Simulation summary

* Ta<sub>2</sub>NbMoCo<sub>8</sub> in #156, +1.6% uniaxial strain along [0001], other dimensions held: DFT (PBEsol) DOS near E<sub>F</sub> (about ±0.4 eV) 1.533 states/eV per atom, spin polarization near E<sub>F</sub> -11.76 %, largest local spin magnetic moment μ<sub>spin</sub> 1.069 μB
* GeS in #186: DFT-LDA E − E<sub>rocksalt</sub> 192.1 meV per atom
* Hf<sub>4</sub>In<sub>2</sub>CN in #164: DFT-LDA (remark: doubtful: it includes the strain energy of another functional's geometry) E<sub>f</sub> -1.04 eV per atom
* ordered Hf<sub>0.25</sub>Ti<sub>0.75</sub>Si in #47, +4.5% biaxial strain in the (001) plane: vdW-DF2 DOS near E<sub>F</sub> (about ±0.2 eV) 0.597 states/eV per atom
* La<sub>2</sub>TiGaO<sub>6</sub> in #123: DFT (PBEsol) N(E<sub>F</sub>) 0.347 states/eV per atom, largest local spin magnetic moment μ<sub>spin</sub> 0.324 μB
* NiIn<sub>4</sub> in #139: PET-OMat-S (machine-learned potential) volume per atom 22.9 Å3/atom
* ordered Al<sub>0.75</sub>Ga<sub>0.25</sub>P<sub>0.25</sub>As<sub>0.75</sub> in #25: PET-OMAD-S (machine-learned potential) E<sub>f</sub> -0.42 eV per atom
* cubic BSb: GW (G0W0 from PBE) computed smallest valence-to-conduction band gap at the same k-point 3.179 eV
* InGaO<sub>3</sub> in #12, at 4 GPa: DFT (r2SCAN) volume per atom 11.2 Å3/atom [experiment: InGaO3 (P63/mmc) at ambient pressure: volume 11.42 Å³/atom (diffraction)]
* Si<sub>5</sub>C<sub>3</sub> in #215: DFT (PBEsol) (remark: without LO-TO splitting) highest-frequency Γ mode without LO–TO splitting 651 1/cm
* ZnTeO<sub>4</sub>, sheet, on the lattice of ZnWO4: DFT (PBEsol) E<sub>vac</sub> − E<sub>CBM</sub> 6.02 eV
* 3C-SiC in F-43m, +1% uniaxial strain along [001]: DFT (r2SCAN) lowest zone-center optical phonon frequency (negative if imaginary) 792.8 1/cm
* LuIn2GaO6 in R3: DFT (PBE) (remark: doubtful) E<sub>f</sub> -2.05 eV per atom
* Ta<sub>2</sub>WGeSi<sub>4</sub> in #25: DFT (r2SCAN) E<sub>f</sub> 0.13 eV per atom
* CdPbBi2 in P-4m2: LAK average v<sub>F</sub> 6.250 10⁵ m/s
* NbRu<sub>3</sub>O<sub>8</sub> in #148, -3.6% uniaxial strain along [1-100]: DFT (PBEsol) DOS near E<sub>F</sub> (about ±0.4 eV) 0.655 states/eV per atom